## trigonal AlCuW in No. 151, (0001) slab, 10.6 Å thick
PBEsol results
electron work function: 4.59 eV

## Hf3PTe3 in P21/m, (010) surface, 7.6 Å film
HSE06 results
remark: doubtful: it includes the strain energy of another functional's geometry
surface formation energy: 0.95 J/m^2

## Ta2Nb4CN5 in P-6m2, neutral C vacancy, 48-atom cell, from the pure elements
HSE06 results
remark: doubtful: it includes the strain energy of another functional's geometry
formation enthalpy: 2.01 eV

## CaMg3Zn in P21/m, (010) surface, 6.4 Å film
PBEsol results
electron work function: 3.31 eV

## tetragonal Co3Ni4V in No. 139
MACE-MPA-0 (machine-learned potential) results
single-crystal elastic constant C44: 144.3 GPa
isotropic Poisson ratio (VRH): 0.278
polycrystalline longitudinal sound velocity: 6.743 km s⁻¹
polycrystalline transverse sound velocity: 3.740 km s⁻¹
elastic Debye temperature θ_D: 555.7 K

## NiB in Cmcm, Li substituting for Ni, 1 in 12
PBEsol results
DOS within ~0.4 eV of E_F: 0.321 states/eV per atom

## tetragonal CsCuO in No. 139
r²SCAN+D3(BJ) results
cell volume per atom: 23.9 Å3/atom
lab value: CsCuO (Ama2): volume = 25.60 Å³/atom (diffraction)

## Sr4PbSe5 in I4/m, (100) surface, 19.6 Å film
r2SCAN results
calculated lowest direct bandgap: 2.277 eV

## La2NbO5 in I4/m
PBEsol results
lattice parameter a: 8.919 Å
lattice parameter c: 6.119 Å

## tetragonal dilithium peroxide in No. 136, neutral vacancy on the lithium sublattice, in the lithium-rich limit, using a cell of 32 atoms
r²SCAN+D3(BJ) results
formation enthalpy: 4.21 eV

## monoclinic ClHNiO in No. 8, gold at the nickel position, site fraction 1/9
PBEsol results
lattice parameter a: 5.681 Å
lattice parameter b: 3.308 Å
lattice parameter c: 5.843 Å
mean distance between the dopant and its 3 nearest neighbours: 2.284 Å
volumetric strain based on volume per atom: 3.305 %

## Ca3Au4Ge2 in C2/m
OFR2 results
remark: doubtful: it includes the strain energy of another functional's geometry
enthalpy of formation: -0.70 eV atom⁻¹